DFT results

CdLi2SiO4 (C2221, no. 20) was studied in DFT-LDA, where its calculated band gap equals 2.74 eV.
Within PBEsol0, GeBi2Te4 (R3m, no. 160) (remark: doubtful: the step to a band edge, which was taken from another method's bands, may not hold here) is found to have a calculated band gap of 0.92 eV. In the lab, GeBi2Te4 (R-3m) shows a band gap of 0.2 eV.
A thin (001)-oriented layer of RuTiSi (around 7 Å in thickness, indices relative to the ordered structure's axes, outermost Si exchanged for Pt) was studied in DFT-LDA, where its calculated band gap equals 0.00 eV.
The (11-20) surface of CuPt-ordered GaAlAs2 (R3m) (6.0 Å film) was studied in HSE06@PBE, where its calculated band gap equals 0.82 eV.
The (11-20) surface of ordered Sn0.25Si0.75 (R3m, no. 160) (H-capped slab of thickness 6.1 Å) was studied in hybrid DFT (HSE06), where its calculated band gap equals 2.12 eV.
The (100) surface of SiGeN2O (P21, no. 4) (19.1 Å thick film) was studied in DFT (r2SCAN), where its calculated band gap equals 3.66 eV.
Al3P2Sb (I-4m2, no. 119) was studied in PBEsol+D3, where its calculated band gap equals 0.91 eV.
Within hybrid DFT (HSE06), RuScBiTiO6 (R3, no. 146) is found to have a calculated band gap of 2.58 eV.
Within WC, ordered Ga0.75Al0.25As (P3m1, no. 156) is found to have a calculated band gap of 0.60 eV. Experimentally, Ga0.75Al0.25As (alloy, F-43m) has a band gap of 1.81 eV (film, 300 K, direct, reflectivity).
ZnCdSSe (P3m1, no. 156) was studied in PBE+D3(BJ)+U, where its calculated band gap equals 0.73 eV. In the lab, Cd0.5Zn0.5S0.5Se0.5 (wurtzite, P63mc) shows a band gap of 2.43 eV (film, 300 K, optical transmission).
Within DFT (r2SCAN), the (11-20) surface of FeNi (R-3m, no. 166) (5.0 Å thick film) is found to have a calculated band gap of 0.00 eV.
Sr3Zn4Sb4 (Immm) was studied in DFT (r2SCAN), where its calculated band gap equals 0.00 eV.